{"formula": "Co4Ni4CuRu5", "sg": "Pm", "xc": "DFT-HSE06", "calculated electronic band gap [eV]": 0.0}
{"formula": "InGa3N4", "sg": "I-42m", "case": "(100) surface, 4.6 Å film", "xc": "DFT-HSE06", "avg. NN distance rNN [angstrom]": 1.843, "vertical distance between the film's topmost and bottommost nuclei [angstrom]": 3.902, "shortest nearest-neighbor distance [angstrom]": 1.475}
{"formula": "Ga2Al3As5", "sg": "Cm", "xc": "DFT-HSE06", "cell parameter a [angstrom]": 13.33, "b-axis length [angstrom]": 4.020, "cell parameter along the c axis [angstrom]": 9.843, "ρ_calc [g cm⁻³]": 4.306, "avg. NN distance rNN [angstrom]": 2.460, "angle β between the conventional lattice vectors a and c [deg]": 119.5}
{"formula": "Mg3ZnIn", "sg": "C2/m", "xc": "PBEsol+D3(BJ)", "remark": "doubtful", "D(E) averaged from about 0.2 eV below to about 0.2 eV above EF [states/eV per atom]": 0.344}
{"formula": "SrPdP", "sg": "P-6m2", "case": "neutral Sr vacancy, 24-atom cell, from the pure elements", "xc": "DFT-HSE06", "remark": "doubtful: it includes the strain energy of another functional's geometry", "defect formation energy [eV]": 4.5}
{"formula": "In6N5As", "sg": "Cm", "case": "neutral As-on-N antisite (site 2 of 3), 36-atom cell, from the pure elements", "xc": "MACE-MPA-0 (machine-learned potential)", "defect formation energy [eV]": 0.4}
{"formula": "BaCrO4(001) slab", "sg": "Cmcm", "case": "7.9 Å thick film", "observed": "bulk BaCrO4 (Pnma): band gap = 2.63 eV", "xc": "DFT-HSE06", "calculated minimum vertical band gap [eV]": 4.281}
{"formula": "Hf5ZrS3", "sg": "R3", "xc": "PET-MAD-S 1.6 (machine-learned potential)", "aggregate shear-wave velocity VS [km/s]": 2.693, "θD^el [K]": 330.9}
{"formula": "Sc3SiSe2(010) slab", "sg": "C2/c", "case": "11.4 Å thick film", "xc": "DFT-PBEsol", "D(E) averaged from about 0.2 eV below to about 0.2 eV above EF [states/eV per atom]": 0.561}
{"formula": "Cs2SrSn2S4", "sg": "C2/m", "xc": "HISS+SOC", "calculated minimum vertical band gap [eV]": 1.662, "direction-averaged hole mass mh (harmonic mean) [m_e]": 0.654}
{"formula": "MgCdZn2O4", "sg": "I-4", "case": "neutral Zn vacancy (VZn) (site 1 of 2), periodic cell with 32 atoms", "xc": "r²SCAN+rVV10", "net μ_spin per cell [μ_B]": 2, "maximum local spin moment [μ_B]": 0.446}
{"formula": "D022 NbAl3", "sg": "I4/mmm", "case": "Zr substituting for Al (site 1 of 2), 1 in 27", "xc": "DFT-PBEsol", "D(E) averaged from about 0.4 eV below to about 0.4 eV above EF [states/eV per atom]": 0.218}
{"formula": "RbKPb2As2", "sg": "P3m1", "xc": "DFT-HSE06", "calculated largest energy gap near the Fermi level [eV]": 0.656, "calculated highest occupied to lowest unoccupied eigenvalue gap [eV]": 0.656}
{"formula": "MoFeGa", "sg": "P-62m", "xc": "DFT (LDA)", "remark": "doubtful: the average over energy may be far from the value at the Fermi level itself, and can even change the other way", "D(E) averaged from about 0.4 eV below to about 0.4 eV above EF [states/eV per atom]": 0.574}
{"formula": "Ba2SnPb3Te6", "sg": "Cm", "xc": "PET-MAD-S 1.6 (machine-learned potential)", "average volume per atom [Å3/atom]": 37}
{"formula": "SrAu2AgGe", "case": "(010) film, about 9 Å thick ({100} on the underlying tetragonal axes), with Pb for the outermost Ge", "xc": "optB86b-vdW", "D(E) averaged from about 0.2 eV below to about 0.2 eV above EF [states/eV per atom]": 0.540}
{"formula": "BaPt4In", "sg": "F-43m", "case": "Cs substituting for Ba, 1 in 4", "xc": "DFT-HSE06", "D(E) averaged from about 0.4 eV below to about 0.4 eV above EF [states/eV per atom]": 0.295}
{"formula": "Co2Pt", "case": "(001) film, about 11 Å thick, with Rh for the outermost Co", "xc": "DFT-HSE06", "remark": "doubtful", "D(E) averaged from about 0.2 eV below to about 0.2 eV above EF [states/eV per atom]": 0.357, "spin polarization near EF [%]": -40.67}
{"formula": "SrRh2Sn2(100) slab", "sg": "P4/nmm", "case": "9.0 Å thick film", "xc": "optPBE-vdW", "electron work function [eV]": 4.0}
{"formula": "FeCo2PtNi4", "sg": "Pmmm", "xc": "DFT-r2SCAN", "D(E) averaged from about 0.4 eV below to about 0.4 eV above EF [states/eV per atom]": 0.750, "spin polarization near EF [%]": -63.83, "maximum local spin moment [μ_B]": 2.972}
{"formula": "HfTiMoCo", "sg": "F-43m", "xc": "DFT-r2SCAN", "average volume per atom [Å3/atom]": 15}
{"formula": "Ca2AuGa", "sg": "Amm2", "xc": "DFT-PBEsol", "B0 [GPa]": 44}
{"formula": "SrRhGe2Si", "sg": "I4mm", "case": "neutral native Rh interstitial (Rh_i), periodic cell with 25 atoms", "xc": "DFT-r2SCAN", "D(E) averaged from about 0.4 eV below to about 0.4 eV above EF [states/eV per atom]": 0.385}
{"formula": "Mg4IrCu2", "sg": "R-3m", "xc": "r²SCAN+SOC", "average volume per atom [Å3/atom]": 17}
{"formula": "TiNbGe", "sg": "P-62m", "case": "neutral Nb vacancy (VNb), 27-atom cell, μi = μi(pure element)", "xc": "DFT-PBEsol", "defect formation energy [eV]": 2.7}
{"formula": "Co9B2Si4", "sg": "I-42m", "case": "neutral Co vacancy (VCo) (12-fold site), 30-atom cell, μi = μi(pure element)", "xc": "PET-OMat-S (machine-learned potential)", "defect formation energy [eV]": 1.4}
{"formula": "Au8Ag3", "sg": "C2/m", "case": "(100) surface, 4.4 Å film", "xc": "DFT-r2SCAN", "avg. NN distance rNN [angstrom]": 2.789, "vertical distance between the film's topmost and bottommost nuclei [angstrom]": 3.522, "shortest nearest-neighbor distance [angstrom]": 2.767}
{"formula": "PbSe", "sg": "Cmcm", "observed": "PbSe (Fm-3m): band gap = 0.26 eV (295 K, optical absorption edge)", "xc": "B1WC", "calculated electronic band gap [eV]": 0.4}
{"formula": "HfTiV2O8", "sg": "Cmmm", "case": "(100) surface, 9.7 Å film", "xc": "DFT-r2SCAN", "avg. NN distance rNN [angstrom]": 1.863, "vertical distance between the film's topmost and bottommost nuclei [angstrom]": 8.977, "shortest nearest-neighbor distance [angstrom]": 1.770}
{"formula": "alpha-NiMoO4", "case": "Mg substituting for Mo (MgMo) (site 1 of 2), 1 out of 4", "xc": "DFT-HSE06", "calculated highest occupied to lowest unoccupied eigenvalue gap [eV]": 0.794, "net μ_spin per cell [μ_B]": 6, "maximum local spin moment [μ_B]": 1.697}
{"formula": "layered hexagonal MgMoN2", "case": "Fe substituting for Mo (FeMo), 1 out of 8", "xc": "DFT-r2SCAN", "remark": "doubtful: the moment doesn't fit the electron count, so bands are partly filled on this k-mesh", "net μ_spin per cell [μ_B]": 2.12, "maximum local spin moment [μ_B]": 3.172}
{"formula": "NiPdPt6Ge4", "sg": "Pm", "xc": "DFT-PBEsol", "remark": "doubtful: it relaxed to a cell whose proportions differ from the given one's by over 8%", "B0 [GPa]": 190}